Calculated properties

Formula, Symmetry, System, Functional, Remark, Result, experimental value
Au2HgSiS3Se, Cm, -, BEEF-vdW, doubtful: it relaxed to a cell whose proportions differ from the given one's by over 8%, V/N 26.1 Å³ per atom, -
Zn4Sn2SeTe5, P3m1, -, MACE-MPA-0 (machine-learned potential), -, enthalpy of formation -0.26 eV per atom, -
Y2Fe3Al, R-3m, -, r²SCAN, -, DOS near E_F (about ±0.4 eV) 0.743 states/eV per atom; largest atomic spin magnetic moment 2.522 μ_B, -
BaSrPb2Zn2N4, Amm2, -, r²SCAN, -, calculated band gap 0.60 eV, -
Ag2ZnBr2I2, P1, -, GFN1-xTB (tight binding), -, calculated minimum direct band gap 2.986 eV, -
LiLuNiSi, F-43m, -, HSE, -, B_0 107 GPa, -
SrRh2S6, P-31m, -, HSE, -, calculated band gap 0.00 eV, -
Co4RuNi, P-6m2, -, GGA-PBEsol, -, V/N 11.0 Å³ per atom, -
C6H16O14, P-1, -, PET-OMAD-S+D3(BJ) (machine-learned potential), -, V/N 6.9 Å³ per atom, "volume = 7.50 Å³/atom (295 K, diffraction)"
C4O2Se4, P21/c, -0.75% biaxial strain in the (010) plane, HSE06+D3, -, calculated minimum direct band gap 3.499 eV; hole effective mass (harmonic mean over directions) 3.420 m0; E_strain 0.283 meV atom⁻¹; mean in-plane stress (negative in compression) -0.235 GPa, -
C20H14N2S6, P21/c, -, r2SCAN+D3(BJ), -, lowest q = 0 optical phonon frequency ν_opt (minus sign if imaginary) 29.37 cm^-1, -
CS2, Pnma, -, r2SCAN+D3(BJ), -, calculated minimum direct band gap 3.312 eV, -
La3CuZrS7, P63, +1.2% biaxial strain in the (10-10) plane, HISS, -, average electron effective mass 0.67 m0, -
CdZnSiO4, P2/m, -, MACE-MPA-0 (machine-learned potential), -, isotropic shear modulus μ (Hill approximation) 62.85 GPa; modulus of elasticity (Hill average) 168.7 GPa; Poisson's ratio ν_H in the Hill approximation 0.342; longitudinal wave speed c_L in a polycrystal 6.513 km/s; polycrystalline transverse sound velocity 3.191 km/s; elastic-constant Debye temperature T_D 489.2 K, -
RaMoF6, R-3m, -1% biaxial strain in the (11-20) plane, r²SCAN, -, largest atomic spin magnetic moment 1.706 μ_B; mean in-plane stress (negative in compression) -1.126 GPa, -
AlAsS2, P2/c, at 3 GPa, GGA-PBEsol, -, V/N 18.4 Å³ per atom, -
Zn4Sn3SiP8, C2, +1.2% biaxial strain in the (001) plane, PET-MAD-S 1.6 (machine-learned potential), -, E_strain 2.908 meV atom⁻¹; mean in-plane stress (negative in compression) 1.763 GPa, -
C4H10NO5Re, Pca21, -, r2SCAN+D3(BJ), -, distance from H to its farthest first-shell neighbor 1.098 angstrom, -
Nb6MnMg, Pm-3, -, GGA-PBEsol, -, B_0 174 GPa, -
MnCrB8, P2/m, -, SCAN+rVV10, -, DOS near E_F (about ±0.2 eV) 0.095 states/eV per atom; spin polarisation of the electronic states near the Fermi level 13.15 %; largest atomic spin magnetic moment 0.781 μ_B, -
Cs8SeSTe2, P2/m, -, HSE, -, ρ 3.676 g/cm³; mean nearest-neighbour distance 3.642 angstrom; lattice parameter along the a axis 10.59 angstrom; lattice constant b 6.111 angstrom; c 10.59 angstrom; lattice parameter β (conventional cell) 109.5 deg, -
MgCoNi2B, P4/mmm, -, HSE, without LO-TO splitting, highest optical phonon frequency at Γ 642 cm^-1, -
HfVPt2Se8, P2/m, spins ferromagnetic, HSE06+D3(BJ), doubtful: it includes the strain energy of another functional's geometry, enthalpy of formation -0.73 eV per atom, -
AlSe2, P1, -, r²SCAN, -, calculated minimum direct band gap 1.580 eV, -
PdAg2Se, Cmcm, -, PET-OMAD-S (machine-learned potential), -, V/N 17.6 Å³ per atom, -
HfSnPtSe6, P3m1, -, LDA, doubtful: the gap is so narrow that the bands may be crossed or inverted, calculated minimum direct band gap 0.976 eV, -
CaZrO3, R-3c, -, MACE-MPA-0 (machine-learned potential), without LO-TO splitting, highest optical phonon frequency at Γ 741 cm^-1, -
Cs2TlAlCl6, Fm-3m, on the lattice of Cs2TlRhCl6, HSE, -, calculated minimum direct band gap 5.202 eV; isotropic shear modulus μ (Hill approximation) 8.61 GPa; modulus of elasticity (Hill average) 22.94 GPa; single-crystal elastic constant C11 46.24 GPa; single-crystal elastic constant C12 10.86 GPa; single-crystal elastic constant C44 5.08 GPa, -
NbPtS2TeSe, P1, -, r2SCAN+D3(BJ), -, DOS near E_F (about ±0.4 eV) 0.496 states/eV per atom; energy relative to the P1 ordering with 80% unlike pairs 22.08 meV atom⁻¹, -
NaCrS2, P-3m1, -, HSE, -, isotropic shear modulus μ (Hill approximation) 40.69 GPa; modulus of elasticity (Hill average) 100.9 GPa; single-crystal elastic constant C11 141.1 GPa; single-crystal elastic constant C12 40.28 GPa; single-crystal elastic constant C13 27.62 GPa; single-crystal elastic constant C33 114.7 GPa, -
RuGaCl6, R-3, -, SevenNet-l3i5 (machine-learned potential), -, B_0 38 GPa, -
ZrSiO4, I41/amd, -1% biaxial strain in the (110) plane, r²SCAN, -, E_strain 2.460 meV atom⁻¹; mean in-plane stress (negative in compression) -3.400 GPa, -